Formula & Space group & System & Theory & Remark & Result & observed \\
\hline
Rh2NiIn3 & P-3m1 & - & r²SCAN & - & density of states within about 0.4 eV of the Fermi level 0.530 states/eV per atom & - \\
Pt2PdGe & C2/m & - & PBEsol & - & density of states within about 0.4 eV of the Fermi level 0.319 states/eV per atom & - \\
In$_2$Sb$_4$Te$_9$ & Cm & 2D sheet, 2-layer & sX-LDA & doubtful & electron affinity 4.96 eV & - \\
Zn$_3$CrZr$_4$ & P4/mmm & - & PBEsol & - & elastic constant C33 145.9 GPa; elastic constant C44 50.23 GPa; Poisson's ratio (Hill average) 0.341; longitudinal speed of sound in a polycrystal 4.982 km/s; transverse speed of sound in a polycrystal 2.446 km/s; elastic Debye temperature 315.0 K & - \\
YCa$_3$ & P4/nmm & (110) facet, 8.0 Å thick film & WC & - & work function 1.66 eV & - \\
HfTiGe2O8 & P2 & neutral H interstitial, 24-atom cell, from the pure elements & SCAN+rVV10 & doubtful: it includes the strain energy of another functional's geometry & defect formation energy 1.11 eV & - \\
Sn$_2$AlPt$_9$ & P4/mmm & - & PBEsol & - & density of states within about 0.4 eV of the Fermi level 0.404 states/eV per atom & - \\
4H-SiC & - & neutral Ag interstitial, 72 atoms per supercell & LDA & - & computed widest gap near the Fermi level 2.027 eV; computed gap between filled and empty levels 0.000 eV & undoped SiC (4H polytype, P63mc): band gap = 3.26 eV \\